Simulation summary

PBE run on Ni2SiGe (space group Pmc21, no. 26) finished: energy of formation = -0.37 eV per atom
PBEsol run on LaYAg2W4O16 (space group C2, no. 5) finished: energy of formation = -2.29 eV per atom
RPBE run on Li3Ag (space group P63/mmc, no. 194) (remark: doubtful: it includes the strain energy of another functional's geometry) finished: energy of formation = -0.14 eV per atom
r²SCAN run on SiC (silicon carbide) (space group R-3m, no. 166) finished: energy of formation = 0.03 eV per atom [observed: SiC (phase not stated): formation enthalpy -0.338 eV/atom (298 K)]
LDA run on ScAu3 (space group P63/mmc, no. 194) (remark: doubtful: it includes the strain energy of another functional's geometry) finished: energy of formation = -0.62 eV per atom
revPBE run on HfTiSi4 (space group C2/m, no. 12) (remark: doubtful: it includes the strain energy of another functional's geometry) finished: energy of formation = -0.50 eV per atom
PET-MAD-S 1.6 (machine-learned potential) run on β-BaZn2As2 finished: energy of formation = -0.83 eV per atom
PET-OMAD-S (machine-learned potential) run on Ag3NbS4 (space group P-43m, no. 215) finished: energy of formation = -0.47 eV per atom
SevenNet-0 (machine-learned potential) run on Pb2ZrTiO6 (PZT 50/50) (space group P4mm, no. 99) finished: energy of formation = -2.41 eV per atom
PBE run on KAuCl4 (space group P21/c) finished: energy of formation = -0.96 eV per atom [observed: formation enthalpy -609 kJ/mol (isoperibol solution calorimetry)]
PBEsol run on CdHgZn2S4 (space group Pm, no. 6) finished: energy of formation = -0.59 eV per atom
vdW-DF-cx run on ZrSnSe4 (space group P2/m, no. 10) (remark: doubtful: it includes the strain energy of another functional's geometry) finished: energy of formation = -0.81 eV per atom
PBE run on Sc4C3N (space group Pm-3m) finished: energy of formation = -0.61 eV per atom
PBE+D3(BJ) run on Ba4H3FCl4 (space group I-42m, no. 121) (remark: doubtful: it includes the strain energy of another functional's geometry) finished: energy of formation = -2.12 eV per atom
PBE run on SnSi2CGe2 (space group Imm2, no. 44) finished: energy of formation = 0.20 eV per atom
PBEsol run on SnGe2Si9 (space group P31m) finished: energy of formation = 0.06 eV per atom
MACE-MPA-0 (machine-learned potential) run on Ge3SiO8 (space group P2/m, no. 10) finished: energy of formation = -2.02 eV per atom
LDA run on KSbS2 (space group C2/c, no. 15) (remark: doubtful: it includes the strain energy of another functional's geometry) finished: energy of formation = -0.81 eV per atom
SevenNet-0+D3(BJ) (machine-learned potential) run on W2MoS3Se3 (space group Cm, no. 8) finished: energy of formation = -0.85 eV per atom
r²SCAN run on Co2Al3 (space group C2/m, no. 12) (remark: doubtful: it includes the strain energy of another functional's geometry) finished: energy of formation = -0.30 eV per atom
PBEsol run on La2AlGaO6 (space group R-3, no. 148) (remark: doubtful: it includes the strain energy of another functional's geometry) finished: energy of formation = -3.17 eV per atom
PET-OMAD-S (machine-learned potential) run on Mg10InAs (space group Amm2, no. 38) finished: energy of formation = -0.06 eV per atom
r²SCAN run on WCrGe2Si2 (space group Amm2, no. 38) finished: energy of formation = 0.00 eV per atom
PBE run on Li3PS4 (space group I-42m) finished: energy of formation = -0.94 eV per atom
PBE+D3(BJ) run on In3Sb3SeTe8 (space group Cm) finished: energy of formation = -0.21 eV per atom
MACE-MPA-0 (machine-learned potential) run on LiMg7 (space group P-6m2) finished: energy of formation = -0.01 eV per atom
PBEsol run on NaPb2ReO6 (space group Fm-3m, no. 225) finished: energy of formation = -1.43 eV per atom
PBE run on ZnCd2Mn3Te6 (space group P312) (remark: not the ground state) finished: energy of formation = -0.12 eV per atom
r²SCAN run on Ta2NbVO10 (space group Pm, no. 6) (remark: doubtful: it includes the strain energy of another functional's geometry) finished: energy of formation = -2.83 eV per atom
PW91 run on Pb3S2Se (space group C2/m, no. 12) (remark: doubtful: it includes the strain energy of another functional's geometry) finished: energy of formation = -0.58 eV per atom
SevenNet-0 (machine-learned potential) run on Sb3O7F (space group Cmmm, no. 65) finished: energy of formation = -1.37 eV per atom
r2SCAN+D3(BJ) run on K4SbP2 (space group Cmcm, no. 63) (remark: doubtful: it includes the strain energy of another functional's geometry) finished: energy of formation = -0.49 eV per atom